Formula	Symmetry	System	Theory	Volume [Å³/atom]	observed
rutile-type SiO2	-	-	BKS (force field)	8	volume 7.77 Å³/atom (diffraction)
trigonal Ta2NbSi3C6	P3m1, trigonal	-	r2SCAN+D3(BJ)	12	-
MgRh2Al	Fm-3m	-	LDA	13	-
InB3As2Sb2	C2	-	HSE06	19	-
tetragonal MgSc3Co2	P4/mmm, tetragonal	-	r²SCAN	18	-
Sn2SeS3	R-3m	-	r²SCAN	25	-
NbSiC2	R3m	-	r²SCAN	12	-
tetragonal Ga2PN	P4/mmm, tetragonal	-1.2% isotropic strain within the (001) plane	LAK	13	-